First-principles data

hexagonal SrFBr (P6_3/mmc, #194) by GGA-PBEsol (remark: without LO-TO splitting) => top optical phonon 291 cm-1
zinc-blende aluminium antimonide by r²SCAN (remark: without LO-TO splitting) => top optical phonon 316 cm-1; vs lab value: highest zone-centre phonon 319 cm⁻¹ (infrared reststrahlen reflectivity)
LiCl (P63mc) by GGA-PBE (remark: without LO-TO splitting) => top optical phonon 365 cm-1; vs lab value: LiCl (Fm-3m): highest zone-centre phonon 201 cm⁻¹ (film, far-infrared transmission)
trigonal LiAuCl2 (P3m1, #156) by GGA-PBE (remark: without LO-TO splitting) => top optical phonon 333 cm-1
rhombohedral TaWMoP3 (R3, #146) by SevenNet-0 (machine-learned potential) (remark: without LO-TO splitting) => top optical phonon 323 cm-1
tetragonal ordered Zr0.25Ti0.75Se2 (P-4m2, #115) by GFN1-xTB (tight binding) (remark: without LO-TO splitting) => top optical phonon 332 cm-1
trigonal Ga4TeSeS2 (P3m1, #156) by PBE+D3(BJ) (remark: without LO-TO splitting) => top optical phonon 328 cm-1
ZrS2, sheet, +2% biaxial strain in its plane by GFN1-xTB (tight binding) (remark: without LO-TO splitting) => top optical phonon 267 cm-1
orthorhombic LaNiZn2 (Cmmm, #65) by MACE-MPA-0 (machine-learned potential) (remark: without LO-TO splitting) => top optical phonon 219 cm-1
InGaN2 (P-4m2) by GGA-PBE (remark: without LO-TO splitting) => top optical phonon 589 cm-1
wurtzite GaN (P63mc), +2% biaxial strain in the (0001) plane by GGA-PBE (remark: without LO-TO splitting) => top optical phonon 642 cm-1; vs lab value: unstrained GaN (P63mc): highest zone-centre phonon 692 cm⁻¹ (300 K, inelastic x-ray scattering)
rhombohedral Cd2PI (R3m, #160), under biaxial strain of -1.5% in the (0001) plane by DFT-LDA (remark: without LO-TO splitting) => top optical phonon 315 cm-1